Computed values

h-boron nitride | DFT-PBE | calculated Eg^dir: 3.505 eV; vs observed: BN (hexagonal layered, P63/mmc): smallest direct gap 6.36 eV (film, 300 K, photocurrent excitation spectroscopy)
tetragonal InPS4 (space group No. 82), biaxially strained by +1.5% in the (100) plane | MACE-MPA-0 (machine-learned potential) | average volume per atom: 26.0 Å^3/atom; vs observed: unstrained InPS4 (I-4): volume 23.87 Å³/atom (diffraction)
orthorhombic TaW2MoSe8 (space group No. 25) | rSCAN (remark: doubtful: it includes the strain energy of another functional's geometry) | formation energy: -0.72 eV atom⁻¹
CdI2-type hafnium diselenide, biaxially strained by -0.5% in the (0001) plane | vdW-DF2 | lowest optical-branch frequency at the BZ center (negative for an imaginary mode): 68.02 1/cm
trigonal TiTa (space group No. 164) | DFT-PBEsol | average volume per atom: 17.4 Å^3/atom
trigonal Hg2H (space group No. 164) | DFT-PBE | calculated bandgap energy: 0.00 eV
rhombohedral In5P2As2Sb (space group No. 160) | DFT-PBE | average volume per atom: 29.6 Å^3/atom
SbFeO3 (space group R3m) | DFT-PBE | average volume per atom: 13.5 Å^3/atom